We ran a learned potential, on a structure that the potential relaxed and DFT didn't on HfIn$_{2}$PdRu$_{2}$ in P4/mmm and found that its mean atomic volume of the structure optimised with a machine-learned potential and not with DFT is 16.58 Å³ per atom, its formation energy from a machine-learning potential on its own relaxed structure without DFT relaxation is -0.555 eV per atom and its machine-learned force field energy above the hull of competing phases (MLFF-optimised geometry, not optimised by DFT) is 0.0 meV per atom.
We ran a learned potential, on a structure that the potential relaxed and DFT didn't on Bi$_{2}$Ru$_{4}$Ti$_{3}$ in I4/mmm and found that its mean atomic volume of the structure optimised with a machine-learned potential and not with DFT is 17.29 Å³ per atom, its formation energy from a machine-learning potential on its own relaxed structure without DFT relaxation is -0.459 eV per atom and its machine-learned force field energy above the hull of competing phases (MLFF-optimised geometry, not optimised by DFT) is 60 meV per atom.
We ran a learned potential, on a structure that the potential relaxed and DFT didn't on OsZnZr$_{2}$ in Fm$\bar{3}$m and found that its mean atomic volume of the structure optimised with a machine-learned potential and not with DFT is 17.86 Å³ per atom, its formation energy from a machine-learning potential on its own relaxed structure without DFT relaxation is -0.383 eV per atom and its machine-learned force field energy above the hull of competing phases (MLFF-optimised geometry, not optimised by DFT) is 62 meV per atom.
When V8ZnAl in P4/mmm is calculated with a learned potential, on a structure that the potential relaxed and DFT didn't, the mean atomic volume of the structure optimised with a machine-learned potential and not with DFT is 13.85 Å³ per atom, the formation energy from a machine-learning potential on its own relaxed structure without DFT relaxation is -0.057 eV per atom and the machine-learned force field energy above the hull of competing phases (MLFF-optimised geometry, not optimised by DFT) is 24 meV per atom.
We ran a learned potential, on a structure that the potential relaxed and DFT didn't on Ba$_{2}$O$_{4}$Ti in P3$_{1}$ and found that its mean atomic volume of the structure optimised with a machine-learned potential and not with DFT is 18.98 Å³ per atom, its formation energy from a machine-learning potential on its own relaxed structure without DFT relaxation is -3.139 eV per atom and its machine-learned force field energy above the hull of competing phases (MLFF-optimised geometry, not optimised by DFT) is 184 meV per atom. Experiment gives Ba2O4Ti (P21/c) a volume of 17.61 Å³/atom (diffraction) and a formation enthalpy of -2243 kJ/mol.
We ran a learned potential, on a structure that the potential relaxed and DFT didn't on BePtTa in Pnma and found that its mean atomic volume of the structure optimised with a machine-learned potential and not with DFT is 13.29 Å³ per atom, its formation energy from a machine-learning potential on its own relaxed structure without DFT relaxation is -0.645 eV per atom and its machine-learned force field energy above the hull of competing phases (MLFF-optimised geometry, not optimised by DFT) is -13 meV per atom.
We ran a learned potential, on a structure that the potential relaxed and DFT didn't on Be$_{2}$GeNi$_{3}$Zn in Cmcm and found that its mean atomic volume of the structure optimised with a machine-learned potential and not with DFT is 10.80 Å³ per atom, its formation energy from a machine-learning potential on its own relaxed structure without DFT relaxation is -0.315 eV per atom and its machine-learned force field energy above the hull of competing phases (MLFF-optimised geometry, not optimised by DFT) is 56 meV per atom.
When AlMo$_{8}$Zn in P4/mmm is calculated with a learned potential, on a structure that the potential relaxed and DFT didn't, the mean atomic volume of the structure optimised with a machine-learned potential and not with DFT is 15.29 Å³ per atom, the formation energy from a machine-learning potential on its own relaxed structure without DFT relaxation is 0.040 eV per atom and the machine-learned force field energy above the hull of competing phases (MLFF-optimised geometry, not optimised by DFT) is 136 meV per atom.
When HfNiRh2In2 in Cmmm is calculated with a learned potential, on a structure that the potential relaxed and DFT didn't, the mean atomic volume of the structure optimised with a machine-learned potential and not with DFT is 16.12 Å³ per atom, the formation energy from a machine-learning potential on its own relaxed structure without DFT relaxation is -0.567 eV per atom and the machine-learned force field energy above the hull of competing phases (MLFF-optimised geometry, not optimised by DFT) is 96 meV per atom.